{"compound": "orthorhombic GePb3", "space_group": "Pmmn", "method": "MACE-MPA-0 (machine-learned potential)", "incompressibility [GPa]": 28}
{"compound": "hexagonal Ni6AlGaSi4", "space_group": "P6/mmm", "method": "HSE06 hybrid DFT", "incompressibility [GPa]": 173}
{"compound": "Ca2CN2H2", "space_group": "P-3m1", "method": "DFT (PBEsol)", "incompressibility [GPa]": 60}
{"compound": "tetragonal Rh2CoPb", "space_group": "I4/mmm", "method": "SevenNet-l3i5 (machine-learned potential)", "incompressibility [GPa]": 159}
{"compound": "orthorhombic Li8ZrSnO8", "space_group": "Amm2", "method": "MACE-MPA-0 (machine-learned potential)", "incompressibility [GPa]": 77}
{"compound": "tetragonal ZrNbSi2As2", "space_group": "P4mm", "method": "PET-OMAD-S (machine-learned potential)", "incompressibility [GPa]": 137}
{"compound": "tetragonal LaAgGa2Al", "space_group": "I-4m2", "method": "DFT (PBEsol)", "incompressibility [GPa]": 87}
{"compound": "tetragonal Bi (bismuth)", "space_group": "I4/mmm", "measured": "Bi (R-3m): bulk modulus = 30.8 GPa (295 K, measured on polycrystal)", "method": "r2SCAN meta-GGA", "incompressibility [GPa]": 55}
{"compound": "tetragonal BaAuZn2Si", "space_group": "I4mm", "method": "DFT (PBEsol)", "incompressibility [GPa]": 73}
{"compound": "tetragonal Mn2FeNi2CoAl2", "space_group": "P-4m2", "method": "DFT (PBEsol)", "incompressibility [GPa]": 196}
{"compound": "orthorhombic GaVO4 (gallium vanadate)", "space_group": "Pnc2", "method": "PET-OMat-S (machine-learned potential)", "incompressibility [GPa]": 175}
{"compound": "orthorhombic SrMgSn2Se4", "space_group": "Cmmm", "method": "PET-OMAD-S (machine-learned potential)", "incompressibility [GPa]": 52}